- hexagonal Ti$_6$ScGe (No. 187): r2SCAN max. atomic moment 0.12 Bohr magnetons, saturation magnetization 0.01 T, abs(P(E$_F$)) 1 %
- cubic Ag$_3$Gd (No. 221): r2SCAN max. atomic moment 7.20 Bohr magnetons, saturation magnetization 0.00 T, abs(P(E$_F$)) 0.0 %, min(E$_{non}$-FM) − E$_{FM}$ -5.8 meV per magnetic atom
- YRuO3 (Cmcm): r2SCAN max. atomic moment 0.60 Bohr magnetons, saturation magnetization 0.00 T, min(E$_{non}$-FM) − E$_{FM}$ -43.8 meV per magnetic atom [expt.: YRuO3 (Pnma): ordered moment 0.33 μB (for Ru, 1.7 K, neutron powder diffraction)]
- monoclinic MnOF$_2$·2H$_2$O (No. 12): r2SCAN+rVV10 max. atomic moment 2.12 Bohr magnetons, saturation magnetization 0.00 T, min(E$_{non}$-FM) − E$_{FM}$ -237 meV per magnetic atom